half-Heusler LiZnSb by HSE06+D3 → theoretical band gap 1.3 eV
Ca2SbI (R-3m, rhombohedral) by hybrid DFT (HSE06) → theoretical band gap 1.7 eV
NaInO2 (R-3m, rhombohedral) by hybrid DFT (HSE06) → theoretical band gap 3.6 eV [experiment: band gap 3.9 eV (powder)]
LiLa2NbO6 (P21/c) by hybrid DFT (HSE06) → theoretical band gap 5.1 eV
K3BiF6 (Fm-3m) by hybrid DFT (HSE06) → theoretical band gap 5.8 eV
LaCuZnP2 (P3m1, trigonal) by DFT (r2SCAN) → theoretical band gap 0.3 eV
RbCu2TaSe4 (Ama2) by r2SCAN+rVV10 → theoretical band gap 1.9 eV
LuPt2Si (Pnma) by DFT (r2SCAN) → theoretical band gap 0.0 eV
Sr2BiI (R-3m, rhombohedral) by r2SCAN+rVV10 → theoretical band gap 1.3 eV
K3CoF6 (Fm-3m) by hybrid DFT (HSE06) → theoretical band gap 5.5 eV
rock-salt SnSb (Fm-3m, cubic) by r2SCAN+rVV10 → theoretical band gap 0.0 eV [experiment: SnSb (phase not stated): band gap 0 eV (a metal, no gap)]
monoclinic NaSbS2 (C2/c) by hybrid DFT (HSE06) → theoretical band gap 1.4 eV [experiment: band gap 1.73 eV (monoclinic, powder, 300 K, UV-Vis diffuse reflectance)]
KSbS2 (R-3m, rhombohedral) by hybrid DFT (HSE06) → theoretical band gap 1.6 eV [experiment: KSbS2 (C2/c): band gap 1.67 eV (polycrystal, 300 K, database entry flagged as not calculated)]
Sr2YSbO6 (Fm-3m, cubic) by hybrid DFT (HSE06) → theoretical band gap 5.5 eV
KAg2TaSe4 (Ama2, orthorhombic) by DD-r2SCANH with spin-orbit coupling → theoretical band gap 3.0 eV
double perovskite Ba2YSbO6 (Fm-3m, cubic) by hybrid DFT (HSE06) → theoretical band gap 5.7 eV